{"formula": "TaWMo2", "sg": "P2/m", "case": "+2% biaxial strain in the (001) plane", "xc": "revPBE", "computed band-gap energy [eV]": 0.00}
{"formula": "Nb3HfO8", "sg": "Immm", "xc": "r²SCAN+rVV10", "D(E) averaged from about 0.4 eV below to about 0.4 eV above E_F [states/eV per atom]": 0.282, "total-energy difference E − E(ordered Cmmm) [meV/atom]": -41.21}
{"formula": "Ti3C2Si", "sg": "P6_3/mmc", "xc": "DFT (PBE)", "volume per atom [Å³/atom]": 12.1, "experiment": "volume 11.96 Å³/atom (diffraction)"}
{"formula": "Mo2PtAg", "sg": "Pmm2", "case": "under uniaxial strain of +2% in the [001] direction", "xc": "DFT (PBE)", "first-shell Pt bond distance (max.) [Å]": 2.985, "mean lateral strain ε_lat [%]": -0.482}
{"formula": "MgHgZn2Te4", "sg": "P-4m2", "case": "under uniaxial strain of -1.5% in the [100] direction", "xc": "DFT (PBE)", "conduction-band effective mass [m0]": 0.07}
{"formula": "Ba3B6Ge2O16", "sg": "P-1", "case": "+2% biaxial strain in the (001) plane", "xc": "DFT (PBEsol)", "elastic strain energy [meV/atom]": 4.256, "⟨σ_∥⟩ (tension positive) [GPa]": 2.837}
{"formula": "body-centered cubic Ni", "case": "at 5 GPa", "xc": "WC", "D(E) averaged from about 0.2 eV below to about 0.2 eV above E_F [states/eV per atom]": 1.754, "mean Fermi velocity ⟨v_F⟩ [10⁵ m/s]": 3.033}
{"formula": "Y2InBN4", "sg": "Cm", "xc": "r²SCAN+rVV10", "volume per atom [Å³/atom]": 17.4}
{"formula": "2H-InAs", "xc": "DFT (PBEsol)", "remark": "doubtful", "elastic stiffness constant C44 [GPa]": 20.29, "Hill-averaged Poisson ratio": 0.315, "H_V (empirical estimate) [GPa]": 3.533, "longitudinal wave speed c_L in a polycrystal [km s⁻¹]": 3.940, "speed of sound (shear waves, polycrystal) [km s⁻¹]": 2.048, "θ_D from elastic constants [K]": 224.1, "experiment": "InAs (F-43m): Poisson's ratio 0.282 (isotropic average of measured elastic constants), Knoop hardness 3.8 GPa, longitudinal speed of sound 4.2 km/s, transverse speed of sound 2.35 km/s; InAs (zincblende, F-43m): Debye temperature 251 K (calorimetric, low-temperature limit)"}
{"formula": "Au3Ag2In2Sn2", "sg": "Imm2", "case": "(100) plane strained biaxially by -1.5%", "xc": "SevenNet-0 (machine-learned potential)", "volume per atom [Å³/atom]": 23.9}
{"formula": "Ga2TeS", "sg": "R-3m", "xc": "DFT (PBEsol)", "volume per atom [Å³/atom]": 20.8}
{"formula": "Y2Ga2AlN5", "sg": "I-4m2", "xc": "HSE06 hybrid DFT", "computed E_g^dir [eV]": 2.440}